Crystal, Space group, System, Theory, Remark, Result, measured
Sc2LuAlO6, P-6m2, at 6 GPa, DFT (PBEsol), -, harmonic average of the effective mass of holes over crystal directions 1.265 mₑ, -
β-MnAu, -, -, DFT (PBE), -, "near-Fermi-level density of states (DOS, window half-width ≈ 0.4 eV) 0.585 states/eV per atom; maximum spin magnetic moment on a single atom 3.794 Bohr magnetons", "MnAu (body-centred tetragonal, c/a < 1, P4/mmm): ordered moment = 4.2 μB (for Mn)"
Sn4S2SeTe, C2/m, +0.5% biaxial strain in the (100) plane, PET-OMat-S (machine-learned potential), -, mean atomic volume 28 Å³ per atom, -
tetragonal In2Sc5N7, "I-4m2, No. 119", -, PW91, -, mean atomic volume 15 Å³ per atom, -
orthorhombic Ta3Nb5, "Pmmm, No. 47", -, MACE-MPA-0 (machine-learned potential), -, VRH shear modulus G 21.31 GPa; Young's modulus E in the Hill approximation 61.46 GPa; ν (Hill average) 0.442; longitudinal sound speed in the polycrystalline material 4.233 km/s; transverse elastic wave velocity in the polycrystal 1.366 km/s; θ_D from elastic constants 175.7 K, -
orthorhombic RhCo, "Cmmm, No. 65", -, PET-OMat-S (machine-learned potential), -, formation enthalpy 0.2 eV/atom, -
orthorhombic BiSeI, "Pnma, No. 62", -, PBE+D3(BJ), doubtful, harmonic average of the effective mass of holes over crystal directions 0.594 mₑ, -
hexagonal ZnGeN2, "P-6m2, No. 187", -, PBE+D3(BJ), -, formation enthalpy 0.7 eV/atom, -
monoclinic PNiSe3, "C2/m, No. 12", at 4.5 gigapascals, rVV10, -, lattice parameter a 6.123 Å; b lattice parameter 10.64 Å; c 6.342 Å; ρ 5.524 g/cm^3; average nearest-neighbor distance 2.303 Å; average distance from the P site to its 5 nearest neighbors 2.483 Å, "PNiSe3 (C2/m): a = 6.13, b = 10.617, c = 6.868 Å (295 K, powder X-ray diffraction, on the paper's own axes)"
trigonal Sn3Si5, "P3m1, No. 156", -, DFT (PBE), -, "near-Fermi-level density of states (DOS, window half-width ≈ 0.2 eV) 0.208 states/eV per atom", -
tetragonal LiO, "P42/mmc, No. 131", -, DFT (PBEsol), -, ρ 1.831 g/cm^3; average nearest-neighbor distance 1.896 Å; lattice parameter a 3.324 Å; c 3.765 Å; average distance from the Li site to its 4 nearest neighbors 1.910 Å, LiO (P63/mmc): density = 2.297 g/cm³
cubic LaGaO3, "Pm-3m, No. 221", -, DFT (PBE), -, computed minimum vertical band gap 3.633 eV, LaGaO3 (Pnma): band gap = 4.4 eV